Simulation summary

B2 PtAl
functional: HSE06
calculated energy band gap: 0.00 eV
experiment: PtAl (P213): band gap 0 eV (a metal, no gap)

Hf4AlGe7 [C2], Ge_Al×, 48-atom host supercell
functional: MS-PBEl
DOS near EF (about ±0.4 eV): 0.229 states/eV per atom

La2NiS(001) surface [Cmcm], 6.2 Å slab
functional: HSE06
workfunction: 2.79 eV

ScTi2PtN [I4/mcm], (100) surface, 11.4 Å film
functional: optB88-vdW
DOS near EF (about ±0.2 eV): 0.649 states/eV per atom

LaMoN2 [P4/mmm]
functional: LDA
DOS near EF (about ±0.4 eV): 0.346 states/eV per atom

NbWB(001) surface [Cmcm], 6.3 Å slab
functional: r2SCAN
mean distance to the closest neighbouring atom: 2.203 Å
slab thickness d between the centres of the outermost atoms: 4.693 Å
shortest interatomic contact: 1.785 Å

In6AlPSb6 [P1], Pb_In (site 3 of 3), on 1 of 12 sublattice sites
functional: r2SCAN
remark: doubtful
substitution energy E_sub: 1.08 eV

cadmium germanium phosphide chalcopyrite, Pt_Cd, on 1 of 10 sublattice sites
functional: r2SCAN+rVV10
calculated occupied-unoccupied gap: 0.469 eV

Na2MnSnSe4 [I-4], V_Na× (site 2 of 2), 32-atom host supercell
functional: PBEsol
remark: doubtful
total spin magnetic moment of the cell: 0.130 μB
highest spin magnetic moment among all atomic sites: 3.968 μB

D019 Ni3In, Ta_In, on 1 of 6 sublattice sites
functional: HSE06
remark: doubtful
total spin magnetic moment of the cell: 8.138 μB

Ca9Te2SeC9 [P-62m]
functional: MGGAC
strong-absorption edge at α = 10 × 10⁴ cm⁻¹: 2.481 eV
reflectance (589 nm): 21.01 %
refractive index n (λ = 589 nm): 2.692
imaginary part of the refractive index at 589 nm: 0.003
refractive index n (λ = 193 nm): 2.242
imaginary part of the refractive index at 193 nm: 1.253

Hf4CuP [P4/mcc], Ni_Cu, on 1 of 4 sublattice sites
functional: SOGGA
DOS near EF (about ±0.4 eV): 0.839 states/eV per atom

manganese monogermanide(10-10) surface [P6/mmm], 11.6 Å slab
functional: HISS
DOS near EF (about ±0.2 eV): 0.320 states/eV per atom
degree of spin polarisation around EF: -4.15 %
highest spin magnetic moment among all atomic sites: 4.025 μB

MnGa4 [R-3m]
functional: HSE06
DOS near EF (about ±0.4 eV): 0.232 states/eV per atom
highest spin magnetic moment among all atomic sites: 2.976 μB
experiment: MnGa4 (Im-3m): ordered moment 0.8 μB (for Mn, at 1.5 K, by neutron powder diffraction, on a polycrystal)

Ga3NAsSb [Cm], N_i×, 36-atom host supercell
functional: r2SCAN-L
DOS near EF (about ±0.4 eV): 0.124 states/eV per atom

In2CS [P-4m2]
functional: PBEsol+D3
volume per atom: 20.0 Å³/atom